{"compound": "Al₅BN₆", "space_group": "R3, #146", "system": "uniaxial strain ε = -1.2% along [0001]", "method": "DFT (PBEsol)", "energy relative to the unstrained cell [meV/atom]": 1.418, "uniaxial stress, positive in tension [GPa]": -3.771}
{"compound": "Cu (copper)", "space_group": "Fd-3m, #227", "method": "DFT (PBEsol)", "density of states within about 0.2 eV of the Fermi level [states/eV per atom]": 0.337}
{"compound": "HgBe₃O₄", "space_group": "I-42m, #121", "method": "MACE-MPA-0 (machine-learned potential)", "elastic constant C44 [GPa]": 84.68, "Poisson's ratio (Hill average)": 0.304, "longitudinal speed of sound in a polycrystal [km/s]": 6.100, "transverse speed of sound in a polycrystal [km/s]": 3.234, "elastic Debye temperature [K]": 512.8}
{"compound": "SnHgSe2", "space_group": "P-6m2", "method": "rev-vdW-DF2", "lattice constant a [Å]": 4.290, "lattice constant c [Å]": 16.76, "density [g/cm³]": 5.934, "mean distance to the nearest neighbour [Å]": 2.706}
{"compound": "IrCoRuSi₆", "space_group": "P3m1, #156", "method": "DFT (PBE)", "density of states within about 0.2 eV of the Fermi level [states/eV per atom]": 0.375}
{"compound": "WSTe", "space_group": "R3m, #160", "system": "at 1 GPa", "method": "PBE+D3(BJ)", "hole mass (harmonic mean over directions) [m_e]": 0.754}
{"compound": "Mg₃SeTe₂", "space_group": "P-3m1, #164", "method": "AM05", "remark": "without LO-TO splitting", "highest zone-center phonon [cm-1]": 291}
{"compound": "YReRh2Si2", "space_group": "Cmmm", "method": "optB88-vdW", "density of states within about 0.2 eV of the Fermi level [states/eV per atom]": 0.701}
{"compound": "Ga5AlP6", "space_group": "C222", "system": "+1.2% biaxial strain in the (001) plane", "method": "HSE06@PBE", "theoretical band gap [eV]": 2.09}
{"compound": "TaNb2TiC3", "space_group": "R3m", "method": "MACE-MPA-0 (machine-learned potential)", "elastic constant C44 [GPa]": 5.51}
{"compound": "MgSiAs₂ (magnesium silicon arsenide)", "space_group": "Pna2₁, #33", "method": "DFT (LDA)", "theoretical band gap [eV]": 1.47, "experimental value": "MgSiAs2 (I-42d): optical gap = 1.83 eV (at an unstated temperature)"}
{"compound": "Ge₂As₂Te₅", "space_group": "P-3m1, #164", "system": "(0001)-plane biaxial strain: +2.4%", "method": "HSEsol", "remark": "doubtful: the step to a band edge, which was taken from another method's bands, may not hold here", "theoretical band gap [eV]": 0.41}
{"compound": "SnO (tin monoxide)", "system": "isolated sheet", "method": "DFT (PBEsol)", "ionization potential [eV]": 5.41}
{"compound": "HfTi3C2N2", "space_group": "Pmm2", "method": "GFN1-xTB (tight binding)", "shear modulus (Hill average) [GPa]": 120.3, "Young's modulus (Hill average) [GPa]": 305.3, "Poisson's ratio (Hill average)": 0.269, "longitudinal speed of sound in a polycrystal [km/s]": 6.969, "transverse speed of sound in a polycrystal [km/s]": 3.921, "elastic Debye temperature [K]": 604.4}
{"compound": "In6Ga2Te3Se5", "space_group": "Pm", "system": "-1% biaxial strain in the (001) plane", "method": "HSE06@PBE", "theoretical band gap [eV]": 0.97}
{"compound": "ZrHf₂GeSi₂N₈", "space_group": "C2, #5", "system": "under uniaxial strain of +2% in the [010] direction, other dimensions fixed", "method": "PET-OMAD-S (machine-learned potential)", "energy relative to the unstrained cell [meV/atom]": 3.943, "uniaxial stress, positive in tension [GPa]": 5.246}
{"compound": "PtCoSi₂Ge₂", "space_group": "R-3m, #166", "method": "DFT (PBEsol)", "theoretical band gap [eV]": 0.00}
{"compound": "VW₃S₈", "space_group": "P-6m2, #187", "system": "(0001)-plane biaxial strain: -2.25%", "method": "PBE+D3(BJ)", "volume [Å³/atom]": 16.5}
{"compound": "VHf₄C₅", "space_group": "R-3m, #166", "method": "DFT (r2SCAN)", "volume [Å³/atom]": 11.8}
{"compound": "Ti₃Si₅C₈", "space_group": "P-4, #81", "system": "with the lattice vectors of Zr₃Si₅C₈", "method": "DFT (r2SCAN)", "electron effective mass [m_e]": 0.74}
{"compound": "β-zinc pyrovanadate", "space_group": "C2/m, #12", "system": "uniaxial strain ε = -1.2% along [100]", "method": "MACE-MPA-0+D3(BJ) (machine-learned potential)", "energy relative to the unstrained cell [meV/atom]": 0.282, "uniaxial stress, positive in tension [GPa]": -0.644}
{"compound": "Pb₂ZrTiO₆ (PZT 50/50)", "space_group": "P4/mmm, #123", "method": "DFT (PBEsol)", "remark": "doubtful", "formation energy [eV/atom]": -2.45}
{"compound": "La2MoSbS2", "space_group": "P-4m2", "method": "DFT (PBE)", "density of states within about 0.2 eV of the Fermi level [states/eV per atom]": 0.772}
{"compound": "PbAu₄SiP₄", "space_group": "Amm2, #38", "method": "PET-OMat-S (machine-learned potential)", "remark": "without LO-TO splitting", "highest zone-center phonon [cm-1]": 504}
{"compound": "trigonal tellurium", "space_group": "P3₁21, #152", "method": "r2SCAN+D3(BJ)", "volume [Å³/atom]": 33.8, "experimental value": "volume = 33.77 Å³/atom (diffraction)"}
{"compound": "α-cristobalite-like CO2", "space_group": "P41212", "system": "-3.6% biaxial strain in the (001) plane", "method": "DFT (PBEsol)", "remark": "without LO-TO splitting", "highest zone-center phonon [cm-1]": 1256, "experimental value": "CO2 (alpha-CO2 (cubic), Pa-3): highest zone-centre phonon = 2344 cm⁻¹ (film, 65 K, infrared transmission spectroscopy)"}
{"compound": "InGa3S4", "space_group": "P3m1", "system": "on the lattice of InGa3Se4", "method": "hybrid DFT (HSE06)", "theoretical smallest direct gap [eV]": 1.428}
{"compound": "TlI (thallium iodide)", "system": "isolated sheet", "method": "PBE0@PBE", "theoretical band gap [eV]": 4.15}
{"compound": "YAl2", "space_group": "Fd-3m", "system": "+1% biaxial strain in the (001) plane", "method": "DFT (PBEsol)", "remark": "without LO-TO splitting", "highest zone-center phonon [cm-1]": 384}
{"compound": "BaCaTi2O6", "space_group": "Fm-3m", "method": "DFT (PBEsol)", "lattice constant a [Å]": 7.820, "density [g/cm³]": 5.127, "mean distance to the nearest neighbour [Å]": 2.117, "shortest distance from Ca to its first shell of neighbours [Å]": 2.765, "longest distance from Ca to its first shell of neighbours [Å]": 2.765}
{"compound": "moncheite (platinum ditelluride)", "system": "uniaxial strain ε = +3% along [0001]", "method": "r2SCAN+D3(BJ)", "lattice constant a [Å]": 4.024, "lattice constant c [Å]": 5.401, "density [g/cm³]": 9.870, "mean distance to the nearest neighbour [Å]": 2.698, "shortest distance from Pt to its first shell of neighbours [Å]": 2.698, "longest distance from Pt to its first shell of neighbours [Å]": 2.698, "experimental value": "unstrained PtTe2 (moncheite, P-3m1): density = 10.16 g/cm³; unstrained PtTe2 (trigonal 1T (CdI2 type), P-3m1): a = 4.025, c = 5.224 Å (single crystal, X-ray diffraction)"}
{"compound": "NbZrHfN₃", "space_group": "P-3m1, #164", "system": "uniaxial strain ε = +1% along [11-20]", "method": "PET-OMAD-S (machine-learned potential)", "energy relative to the unstrained cell [meV/atom]": 0.924, "uniaxial stress, positive in tension [GPa]": 2.667}